First-principles data

When a Sn atom occupying an Al lattice site (SnAl) (6-fold site) in a sheet of aluminum sulfide (Al2S3) (sublattice concentration 1/8) is calculated with LDA, the calculated widest gap near the Fermi level is 1.263 eV and the calculated gap between filled and empty levels is 0.000 eV.
Experiment gives undoped TiYO3 (orthorhombic perovskite, Pnma) a band gap of 1.0 eV (Mott gap). When a Si atom occupying an O lattice site (SiO) (4-fold site) in GdFeO3-type TiYO3 (sublattice concentration 1/24) is calculated with r2SCANh, the calculated widest gap near the Fermi level is 0.591 eV, the calculated gap between filled and empty levels is 0.376 eV, the net spin moment of the cell is 6 μB and the largest spin moment on one atom is 0.709 μB.
When a Fe atom occupying a Mn lattice site (FeMn) in MnNa2TeO6 (R3) (sublattice concentration 1/4) is calculated with HSE12s (remark: doubtful: the run may have ended in a false, metastable or unconverged electronic or spin state), the calculated widest gap near the Fermi level is 3.421 eV, the calculated gap between filled and empty levels is 3.421 eV, the net spin moment of the cell is 11 μB and the largest spin moment on one atom is 2.898 μB.
We ran r2SCAN+SOC on a Sn atom occupying a Te lattice site (SnTe) (site 1 of 5) in diindium pentatelluride(I) (5% Sn substitution) and found that its calculated widest gap near the Fermi level is 0.528 eV and its calculated gap between filled and empty levels is 0.528 eV.
When undoped AgAlS2 (I-42d) is measured, the band gap is 3.13 eV (single crystal, room-temperature gap). We ran WC on Pb substituting for Al in AgAlS2 (P3m1) (1 in 9) and found that its calculated widest gap near the Fermi level is 0.786 eV and its calculated gap between filled and empty levels is 0.000 eV.
We ran r2SCAN+rVV10 on a neutral Cu interstitial (Cu_i) in In2ScYN4 (C2/m) (simulation box of 32 atoms) and found that its calculated widest gap near the Fermi level is 1.186 eV and its calculated gap between filled and empty levels is 0.000 eV.
When a P atom occupying a S lattice site (PS) (site 1 of 3) in ordered GaTe0.25S0.75 (Cm) (sublattice concentration 1/12) is calculated with LDA, the calculated widest gap near the Fermi level is 0.573 eV and the calculated gap between filled and empty levels is 0.000 eV.
We ran r²SCAN on a B atom occupying an Al lattice site (BAl) (site 3 of 3) in Al5GaP6 (P-4m2) (sublattice concentration 1/20) and found that its calculated widest gap near the Fermi level is 1.792 eV and its calculated gap between filled and empty levels is 1.792 eV.
When a Bi atom occupying a Se lattice site (BiSe) (site 4 of 5) in a sheet of Ga6Se5S (sublattice concentration 1/15) is calculated with HSE06, the calculated widest gap near the Fermi level is 2.310 eV and the calculated gap between filled and empty levels is 0.000 eV.
As measured, undoped SiC (3C, F-43m) has a band gap of 2.36 eV (298 K). We ran GW (G0W0 from r2SCAN) on Fe substituting for Si in 3C-SiC (F-43m) (1 in 27) (remark: doubtful) and found that its calculated widest gap near the Fermi level is 1.217 eV.
We ran WC on Cd3Se2Te (Fdd2) and found that its calculated widest gap near the Fermi level is 0.376 eV and its calculated gap between filled and empty levels is 0.376 eV.
When a neutral Cr vacancy (6-fold site) in KCr3O8 (P-1) (36-atom cell) is calculated with HSE06, the calculated widest gap near the Fermi level is 0.772 eV, the calculated gap between filled and empty levels is 0.570 eV, the net spin moment of the cell is 3 μB and the largest spin moment on one atom is 1.504 μB.
Experiment gives Sr2FeTaO6 (alloy, Pnma) a band gap of 2.08 eV (nanostructure, diffuse reflectance). When Sr2FeTaO6 (Fm-3m) is calculated with r2SCANh (remark: not the ground state), the calculated widest gap near the Fermi level is 2.358 eV, the calculated gap between filled and empty levels is 2.358 eV and the largest spin moment on one atom is 4.161 μB.
We ran HISS on an As atom occupying an Al lattice site (AsAl) in delafossite copper aluminum oxide (R-3m) (sublattice concentration 1/7) and found that its calculated widest gap near the Fermi level is 3.971 eV and its calculated gap between filled and empty levels is 3.971 eV.
We ran r2SCAN+rVV10 on a Sb atom occupying a Te lattice site (SbTe) (site 3 of 3) in SnGe2Te3 (P3m1) (8.33% Sb substitution) and found that its calculated widest gap near the Fermi level is 0.264 eV and its calculated gap between filled and empty levels is 0.000 eV.
As measured, InAs (wurtzite, P63mc) has a band gap of 0.44 eV (nanostructure, 300 K, polarized photocurrent spectroscopy). We ran HSE06 on a Ta atom occupying an In lattice site (TaIn) in 2H-indium arsenide (12.5% Ta substitution) (remark: doubtful: the moment doesn't fit the electron count, so bands are partly filled on this k-mesh) and found that its calculated widest gap near the Fermi level is 0.288 eV, its calculated gap between filled and empty levels is 0.000 eV, its net spin moment of the cell is 1.746 μB and its largest spin moment on one atom is 1.078 μB.
As measured, undoped CdS (sphalerite, F-43m) has a band gap of 2.42 eV (298 K). We ran HSE06 on a Pb atom occupying a Cd lattice site (PbCd) in hawleyite (cadmium sulfide) (sublattice concentration 1/16) and found that its calculated widest gap near the Fermi level is 1.736 eV and its calculated gap between filled and empty levels is 1.736 eV.
We ran HSE06 on Pb substituting for P in NaInP (C2/m) (1 in 12) and found that its calculated widest gap near the Fermi level is 0.544 eV and its calculated gap between filled and empty levels is 0.000 eV.
Experimentally, undoped Al2SiO5 (andalusite, Pnnm) has a band gap of 9.2 eV (300 K, normal-incidence specular reflectance). When a Cr atom occupying a Si lattice site (CrSi) in Al2SiO5 (Pnnm) (sublattice concentration 1/4) is calculated with PBEsol, the calculated widest gap near the Fermi level is 1.537 eV and the calculated gap between filled and empty levels is 1.537 eV.
In experiments on undoped YVO4 (I41/amd), the optical gap is 4.0 eV (absorption edge, approximate). We ran HSE06 on a Ca atom occupying an Y lattice site (Ca_Y) in yttrium orthovanadate (YVO4) (Cmcm) (25% Ca substitution) and found that its calculated widest gap near the Fermi level is 4.896 eV and its calculated gap between filled and empty levels is 0.000 eV.
When a neutral vacancy on the Te sublattice (VTe) (site 2 of 3) in ordered Mg0.5Zn0.5S0.25Te0.75 (Pm) (simulation box of 32 atoms) is calculated with HSE06, the calculated widest gap near the Fermi level is 2.408 eV and the calculated gap between filled and empty levels is 2.408 eV.
When a H atom occupying an O lattice site (HO) (5-fold site) in YAP (yttrium orthoaluminate) (4.17% H substitution) is calculated with LDA, the calculated widest gap near the Fermi level is 4.426 eV and the calculated gap between filled and empty levels is 0.269 eV.
In the lab, InN (P63mc) shows a band gap of 0.7 eV (wurtzite, 298 K, approximate). When wurtzite InN (P63mc) is calculated with HSE06, the calculated widest gap near the Fermi level is 0.692 eV and the calculated gap between filled and empty levels is 0.692 eV.
We ran vdW-DF-cx on a H atom occupying an O lattice site (HO) (site 3 of 6) in delta′-strontium metasilicate (P21/c) (sublattice concentration 1/24) and found that its calculated widest gap near the Fermi level is 2.641 eV and its calculated gap between filled and empty levels is 1.218 eV.